| Formula | Symmetry | System | Method | Remark | V/N [Å^3/atom] | observed |
|---|---|---|---|---|---|---|
| Mn3Ni5 | I4/mmm, #139 | - | MEAM (force field) | doubtful: it relaxed to a cell whose proportions differ from the given one's by over 8% | 11.5 | - |
| AgAl2CuTe4 | Ama2, #40 | - | PBEsol | - | 28.6 | - |
| CoCuRuTi3 | I4/mmm, #139 | biaxial ε∥ = +1.5%, (001) plane | PBEsol | - | 13.8 | - |
| GeNa2SnZn2 | P-6m2, #187 | - | HSE06 | - | 21.3 | - |
| In2N7Sc5 | C2/m, #12 | C2/m-type order, 33% pairs of dissimilar atoms | r2SCAN | - | 11.8 | - |
| AlCoGa | P4_2/mmc, #131 | - | AM05 | - | 14.4 | - |
| S2Sn | P-6m2, #187 | - | r²SCAN+D3(BJ) | - | 25.5 | - |
| IOSc | C2/m, #12 | biaxial ε∥ = -1%, (100) plane | r²SCAN+D3(BJ) | - | 22.0 | - |
| Co3Ni2Pt | P2/m, #10 | - | EAM (force field) | - | 11.5 | - |
| BaScIrO6 | P312 | - | MACE-MPA-0 (machine-learned potential) | - | 16.3 | - |
| delafossite CuInO2 | - | - | PBEsol+D3 | - | 13.7 | volume = 13.60 Å³/atom (diffraction) |
| B3InN3P | Amm2, #38 | - | PBEsol | - | 14.2 | - |